First-principles data

Experimentally, unstrained SrSnO3 (Pnma) has a volume of 13.13 Å³/atom (diffraction). SevenNet-l3i5 (machine-learned potential) predicts that tetragonal SrSnO3 (space group I4/mcm) (+1.5% biaxial strain in the (100) plane) has a volume of 14.0 Å³ per atom.
PBE predicts that Pb3Ti2SnO9 (space group P4mm) has an electron effective mass of 0.78 electron masses.
LDA gives BaTiO2S (space group Pm) (-1.6% uniaxial strain along [010]) a hole mass (harmonic mean over directions) of 0.555 m_e, an energy relative to the unstrained cell of 1.160 meV/atom and a uniaxial stress, positive in tension of -1.289 GPa.
PBE+U gives Cr₄MgO₈Sr (space group Imm2, orthorhombic) a volume of 13.9 Å³ per atom.
PBE+U gives B₂EuOs₂ (space group Fddd, orthorhombic) a magnetic moment of 1.33 μB per atom.
PBEsol predicts that ordered Na₀.₅Li₀.₅Ta₀.₅Nb₀.₅O₃ (space group R3, rhombohedral) ((0001) biaxial strain, ε = +0.75%) has a hole mass (harmonic mean over directions) of 2.401 m_e, an energy relative to the unstrained cell of 0.645 meV/atom and a mean in-plane stress, positive in tension of 1.559 GPa.
As measured, SiO2 (P42/mnm) at ambient pressure has an optical gap of 8.75 eV (single crystal, 290 K, optical absorption threshold). PBE predicts that SiO2 (space group P41212) (at 5 GPa) has a calculated smallest direct gap of 5.793 eV.
PBE+D3(BJ) gives PdTeSe (space group P3m1) (-1% biaxial strain in the (11-20) plane) a density of states within about 0.2 eV of the Fermi level of 0.482 states/eV per atom, an energy relative to the unstrained cell of 1.619 meV/atom and a mean in-plane stress, positive in tension of -1.091 GPa.
HSE06 gives B1 chromium nitride (remark: not the ground state) a magnetic moment of 1.50 μB per atom.
WC predicts that Au₂MgS₄Si (space group I-42m, tetragonal) (4 GPa) has a calculated smallest direct gap of 0.573 eV.
MACE-MPA-0 (machine-learned potential) gives Cu₂HfSe₄Zn (space group I-4, tetragonal) (ε_[001] = -1%, uniaxial) an energy relative to the unstrained cell of 0.236 meV/atom and a uniaxial stress, positive in tension of -0.316 GPa.
r2SCAN+SOC predicts that an atomically thin sheet of ordered In₀.₅Ga₀.₅Te has a mean in-plane Young's modulus of the sheet of 51.75 N/m.